Computed values

Compound	Symmetry	Case	Theory	Remark	Result	measured
CuAsS	P3̄m1, No. 164	(101̄0) biaxial strain, ε = -2.4%	MS0	-	volume 18.7 Å^3/atom	unstrained CuAsS (Pnma): volume = 19.37 Å³/atom (diffraction)
Be₂SSe	P4̄m2, No. 115	+2% (100) biaxial strain, out-of-plane dimension fixed	DFT (PBEsol)	-	calculated smallest direct gap 2.567 eV	-
wurtzite indium monoarsenide	P6₃mc, No. 186	uniaxial [0001] strain of +1.6%	vdW-DF2	-	wavenumber of the lowest-lying optical phonon at the Brillouin zone centre (negative if imaginary) 39.98 cm-1	-
CdHg₄Zn₃S₈	P3m1, No. 156	-	r2SCAN meta-GGA	-	a-axis length 4.019 Å; unit-cell edge length c 26.79 Å; theoretical density 6.059 g cm⁻³; mean nearest-neighbor separation 2.444 Å	-
NbCu2	P6/mmm	-	MACE-MPA-0 (machine-learned potential)	-	volume 14.0 Å^3/atom	-
Cu₂ZnHfS₄	I4̄2m, No. 121	(001) biaxial strain, ε = +1.6%	HSE06 hybrid DFT	-	calculated electronic band gap 2.31 eV	-
SrCo₂As₂	I4/mmm, No. 139	-	HSE06 hybrid DFT	doubtful: it relaxed to a cell whose proportions differ from the given one's by over 8%	E_form -0.52 eV/atom	-
BaCaPt₂N₂	P4̄m2, No. 115	-	r2SCAN meta-GGA	-	N(E) within ~0.2 eV of EF 0.288 states/eV per atom; free-carrier plasma energy averaged over all directions 4.582 eV; free-carrier plasma energy in the ab plane 5.574 eV; direction-averaged resistivity scaling figure of merit (ρ0λ) 17.08 10⁻¹⁶ Ω m²; basal-plane resistivity scaling figure of merit (ρ0λ) 11.55 10⁻¹⁶ Ω m²	-
HfTiSe₂Te₂	P3m1, No. 156	(0001) biaxial strain, ε = -2%	r2SCAN+rVV10	-	wavenumber of the lowest-lying optical phonon at the Brillouin zone centre (negative if imaginary) 22.13 cm-1	-
TlFeB₂O₆	R3̄, No. 148	-	r2SCAN meta-GGA	not the ground state	electron band mass 1.26 m_0	-
Rb2PdClF2Br	Amm2	-	r2SCAN meta-GGA	doubtful	electron band mass 0.90 m_0	-
AcAg2BSeS3	P1	-	DFT (PBEsol)	-	longitudinal sound velocity vl (polycrystalline) 4.123 km/s; isotropic aggregate VS 2.041 km/s; Debye temperature derived from elastic moduli 251.2 K	-
ZnIn₂SnO₆	R3, No. 146	-	v2-sregTM	-	electron band mass 0.19 m_0	-
Pd2AgCu3	P4/mmm	-	r2SCAN+SOC	-	calculated electronic band gap 0.00 eV	-
ScCdPt4	F-43m	-	r2SCAN meta-GGA	without LO-TO splitting	top zone-centre optical mode 264 cm-1	-
AcLaTl₂Se₃S	Pm, No. 6	-	optB86b-vdW	-	directional harmonic mean hole mass ⟨1/mh*⟩⁻¹ 0.376 m_0	-